Simulation summary

formula	symmetry	case	theory	remark	theoretical minimum direct band gap [eV]	observed
GdFeO3-type BaS3Zr	-	cell and ions relaxed in r2SCAN+rVV10	HSE06 with spin-orbit coupling	-	1.75	band gap 1.96 eV (orthorhombic perovskite, single crystal, 80 K, photoluminescence)
Fe2B2O5	P-1	-	r2SCAN+rVV10	-	0.74	band gap 3.6 eV (absorption edge from diffuse reflectance)
BaCuTeF	P4/nmm	-	RPBE	-	1.09	band gap 2.3 eV
spinel Fe2O4Zn	-	-	r2SCAN+U	-	1.91	smallest direct gap 2.3 eV (spinel, optical)
cubic BaF2	Fm-3m	-	HSEsol	-	8.96	smallest direct gap 11.0 eV (far-UV reflectance)
α-Cl6W	-	-	HSEsol	-	2.83	-
K2O2	Cmce	-	LDA	-	2.64	-
BiS2Tl	R-3m	-	HSEsol	-	0.70	band gap 0.4 eV
BaI4O12Pd	P1	-	HSEsol	-	4.04	band gap 1.97 eV (UV-vis diffuse reflectance)
α-CCuNS	-	-	r2SCAN0	-	4.66	CCuNS (rhombohedral beta-CCuNS, R3m): smallest direct gap 3.84 eV (film, UV-vis absorption)
zincblende AlP	-	-	HSE06	-	4.13	smallest direct gap 3.6 eV (cubic, 4.2 K, at Γ point)
BeSO4	I-4	-	vdW-DF-cx	-	7.34	-
CaNb2O6	Pbcn	-	r2SCAN	-	4.31	-
Na2MnGe2Se6	I4/mcm	-	LAK	-	2.03	-
P2Se6Sn2	P2_1/c	cell and ions relaxed in r2SCAN+rVV10	LC-ωPBE	-	6.05	band gap 1.73 eV (single crystal)
naquite (FeSi)	-	-	r2SCAN0	-	1.01	smallest direct gap 0.07 eV (cubic FeSi (B20), single crystal, 7 K, spectroscopic ellipsometry)
Bi2CdS4	C2/m	cell and ions relaxed in r2SCAN+rVV10	LC-ωPBE	-	6.40	-
chalcopyrite AgInS2	I-42d	on the r2SCAN structure	HISS	-	1.94	band gap 1.9 eV (chalcopyrite, direct, at unspecified low temperature, electroreflectance)
Ga2Ru	Fddd	-	r2SCANh	-	1.59	-
rock-salt EuTe	Fm-3m	-	r2SCAN0	-	2.87	-
alpha-O5V2	-	cell and ions relaxed in r2SCAN+rVV10	B3LYP	-	3.89	smallest direct gap 2.3 eV (powder, diffuse reflectance)
paraelectric ISSb	Pnma	cell and ions relaxed in r2SCAN+rVV10	TASK	-	2.49	smallest direct gap 1.88 eV (paraelectric, along c, 298 K, E parallel to c, absorption edge)
C2Ca	I4/mmm	-	HSEsol	-	3.63	-
K2NiF4-type O4RuSr2	-	-	PBE0	-	2.32	-
Ba2InSe5Sm	Cmc2_1	-	HSEsol	4f levels left out	1.94	-
Cs2Hg3I8	Cm	-	PBEsol	-	1.63	-
chalcopyrite MgP2Si	-	geometry optimized with r2SCAN	B3LYP	-	2.64	band gap 2.03 eV (chalcopyrite)
Ge2Na2S6Zn	Cc	geometry optimized with r2SCAN	evGW0	-	4.43	band gap 3.25 eV
S4TaTl3	I-43m	-	HSE06	-	3.43	band gap 2.6 eV
wurtzstannite CdCu2GeS4	-	-	B3LYP	-	1.76	band gap 2.04 eV (powder, external quantum efficiency edge)
delta-AlHO2	Pmn2_1	-	r2SCAN0	-	9.41	-
AgO3Ta	R3c	-	HSE06	-	3.61	-